rhombohedral VPO3 [No. 160] was studied in DFT (PBEsol) (remark: not the ground state), where its formation enthalpy equals -1.84 eV atom⁻¹.
Within DFT (PBE), trigonal Mo3NbN4 [No. 164] is found to have a mean density of states in a window of roughly ±0.4 eV centred on EF of 0.457 states/eV per atom.
A sheet of Bi4S3Te3 was studied in HSE06@PBE, where its theoretical band gap Eg equals 0.84 eV.
Within DFT (PBE), Ta3Cr2AlB5 [P63/mmc] is found to have a formation enthalpy of -0.25 eV atom⁻¹.
Within MACE-MPA-0+D3(BJ) (machine-learned potential), NaScHf2O6 [I-42m] is found to have a formation enthalpy of -3.35 eV atom⁻¹.
orthorhombic AlIn2As2Sb [No. 44] (under biaxial strain of +1.2% in the (010) plane) was studied in PET-OMat-S (machine-learned potential), where its total energy per atom referenced to zero strain equals 2.576 meV per atom and its mean in-plane stress (negative in compression) equals 1.153 GPa.
Within DFT (PBE), monoclinic Cu5YBa2S6 [No. 12] (under biaxial strain of -1.5% in the (100) plane) is found to have a cell volume per atom of 20.2 Å^3/atom.
monoclinic GeSi4C5 [No. 8] (under 4 GPa pressure) was studied in PBE+D3(BJ), where its direction-averaged hole mass mh (harmonic mean) equals 0.475 m0.
Li3Ta2NbO9 [P-3m1] was studied in DFT (PBE), where its cell volume per atom equals 12.5 Å^3/atom.
Within WC, cubic CaF2 (calcium fluoride) [No. 225] ((001) biaxial strain, ε∥ = +2%, ε⊥ = 0) (remark: without LO-TO splitting) is found to have a highest phonon wavenumber at q = 0 (without LO–TO splitting) of 329 1/cm. In the lab, unstrained CaF2 (fluorite, Fm-3m) shows a highest zone-centre phonon of 320 cm⁻¹ (Raman spectroscopy).
Within DFT (PBE), rhombohedral ScBN2 [No. 160] (constrained to the InBN2 lattice) is found to have a theoretical band gap Eg of 2.52 eV.
Within DFT (PBE), beta-titanium (under 6 GPa pressure) is found to have a cell volume per atom of 16.3 Å^3/atom. Experiment gives Ti (Im-3m) at ambient pressure a volume of 17.68 Å³/atom (298 K, diffraction).